At the MACE-MPA-0 (machine-learned potential) level, CdZnO2 (Pmmm) shows a formation energy of -1.25 eV per atom. At the PBE level, C3NbV2 (P-3m1, No. 164) shows a formation energy of -0.50 eV per atom. According to rSCAN, a two-dimensional structure of S6Sn2Zr (remark: doubtful: it includes the strain energy of another functional's geometry) has a formation energy of -0.89 eV per atom. According to r2SCAN+D3(BJ), titanium(III) oxychloride (Pmmn, No. 59) has a formation energy of -2.60 eV per atom. Experimentally, TiOCl (Pmmn) has a formation enthalpy of -180 kcal/mol (298 K). According to LDA, BaO6PbTi2 (I4mm, No. 107) has a formation energy of -3.13 eV per atom. According to PET-MAD-S 1.6+D3(BJ) (machine-learned potential), BiSb3Te6 (Pm) has a formation energy of -0.19 eV per atom. According to LDA, zincblende gallium nitride (F-43m, No. 216) (remark: doubtful: it includes the strain energy of another functional's geometry) has a formation energy of -0.80 eV per atom. When GaN (P63mc) is measured, the formation enthalpy is -130 kJ/mol (a quantity whose measured values have been debated). According to WC, CsCl-type RuSi (Pm-3m) (remark: doubtful: it includes the strain energy of another functional's geometry) has a formation energy of -0.65 eV per atom. Measurements on RuSi (phase not stated) find a formation enthalpy of -15.9 kcal/mol, or -0.345 eV/atom (298 K). At the PBEsol level, Al2GaInN6Sc2 (C2, No. 5) shows a formation energy of -1.05 eV per atom. According to MACE-MPA-0 (machine-learned potential), MnNb (R-3m, No. 166) has a formation energy of 0.25 eV per atom. At the PBE level, C3Ge3Si2 (R3m, No. 160) shows a formation energy of 0.47 eV per atom. According to SevenNet-l3i5 (machine-learned potential), ordered W0.5Mo0.5Co3 (P-6m2, No. 187) has a formation energy of -0.12 eV per atom. According to SCAN, alpha-cristobalite silica (P4_12_12, No. 92) (remark: doubtful: it includes the strain energy of another functional's geometry) has a formation energy of -3.07 eV per atom. Experimentally, it has a formation enthalpy of -909 kJ/mol, or -3.14 eV/atom (α-cristobalite, 298 K). According to LDA, a two-dimensional structure of Nb5S8 (C2/m, No. 12) (thickness 1 layer) (remark: doubtful: it includes the strain energy of another functional's geometry) has a formation energy of -1.40 eV per atom. At the PBE level, ilmenite-type ZnSnO3 (R-3) shows a formation energy of -1.51 eV per atom. According to r2SCAN, manganese molybdate (P2/c, No. 13) (remark: not the ground state; doubtful: it includes the strain energy of another functional's geometry) has a formation energy of -2.03 eV per atom. Measurements on MnMoO4 (C2/m) find a formation enthalpy of -284.8 kcal/mol (298 K, solution calorimetry). According to PBEsol, CdS2Se2Zn3 (P3m1, No. 156) has a formation energy of -0.66 eV per atom. According to BLYP, GeNiSiTi (Pmn2_1, No. 31) (remark: doubtful: it includes the strain energy of another functional's geometry) has a formation energy of -0.16 eV per atom. At the PBEsol+D3(BJ) level, CuO2Sn (P4mm, No. 99) (remark: doubtful: it includes the strain energy of another functional's geometry) shows a formation energy of -0.85 eV per atom. According to SCAN, Al6As3P2Sb (P31m, No. 157) (remark: doubtful: it includes the strain energy of another functional's geometry) has a formation energy of -0.57 eV per atom. At the AM05 level, Al2As3In6Sb5 (C2, No. 5) shows a formation energy of -0.15 eV per atom. According to SevenNet-0 (machine-learned potential), CN2NbTi2 (Immm, No. 71) has a formation energy of -1.33 eV per atom. At the MACE-MPA-0 (machine-learned potential) level, Ge2S3Sb2Se2 (Cm, No. 8) shows a formation energy of -0.20 eV per atom. According to PET-MAD-S 1.6 (machine-learned potential), In3P2As (I4/mmm) has a formation energy of -0.11 eV per atom.